## tetragonal Mn3Rb4F10 in #139
r2SCAN+U results
volume: 16.3 Å³/atom

## hexagonal RuCo3Ta2 in #194
r2SCAN results
magnetic moment: 0.00 μB/atom

## Sc5IrGa4 in P4/mmm
r2SCAN results
mean Bader basin volume (Sc): 11.6 Å³
mean Bader basin volume (Ir): 26.1 Å³
mean Bader basin volume (Ga): 24.5 Å³

## cubic Cu3Ho3Sb4 in #220
r2SCAN results
remark: 4f levels left out
calculated least direct gap: 0.50 eV
calculated band gap with spin-orbit coupling: 0.34 eV
calculated least direct gap with spin-orbit coupling: 0.42 eV

## Rb4K2SbAs in P-6m2
r2SCAN+rVV10 results
electron mass (in the ab plane): 0.19 m_e
electron mass (along c): 0.14 m_e

## hexagonal AuLuGe in #186
r2SCAN results
remark: metallic, and in good metals electrons carry most of the heat
bulk over shear modulus: 2.17
longitudinal sound speed: 3.74 km/s
transverse sound speed: 2.00 km/s
mean sound speed: 2.23 km/s
Debye temperature: 245 K
minimum lattice thermal conductivity: 0.59 W/(m K)
lab value: Debye temperature = 247 K (calorimetric, T^3 term of the low-temperature specific heat)

## monoclinic Nb2CrS6 in #12
r2SCAN+rVV10 results
mean Bader basin volume (Cr): 9.3 Å³
mean Bader basin volume (Nb): 11.9 Å³
mean Bader basin volume (S): 24.2 Å³

## PbGa2Br8 in C2/m
HSE06 results
calculated least direct gap: 4.35 eV
calculated band gap with spin-orbit coupling: 3.68 eV
calculated least direct gap with spin-orbit coupling: 3.91 eV

## hexagonal MoBa3N3 in #176
r2SCAN+rVV10 results
quadrupole coupling size (Mo): 16.1 MHz
highest NQR line (Mo): 4.82 MHz
field gradient Vzz (N): 4.60 ×10²¹ V/m²
field gradient's asymmetry (N): 0.58
quadrupole coupling size (N): 2.27 MHz
highest NQR line (N): 2.04 MHz

## monoclinic Ti2K2S5 in #15
r2SCAN results
mean Bader basin volume (K): 20.7 Å³
mean Bader basin volume (Ti): 9.8 Å³
mean Bader basin volume (S): 31.5 Å³

## rhombohedral Cu3Cs3As2 in #166
r2SCAN+rVV10 results
quadrupole coupling size (As): 3.96 MHz
highest NQR line (As): 1.98 MHz

## Ca2Pt3AgSi4 in P-4m2
r2SCAN results
remark: metallic, and in good metals electrons carry most of the heat
bulk over shear modulus: 2.84
longitudinal sound speed: 4.77 km/s
transverse sound speed: 2.33 km/s
mean sound speed: 2.62 km/s
Debye temperature: 299 K
minimum lattice thermal conductivity: 0.77 W/(m K)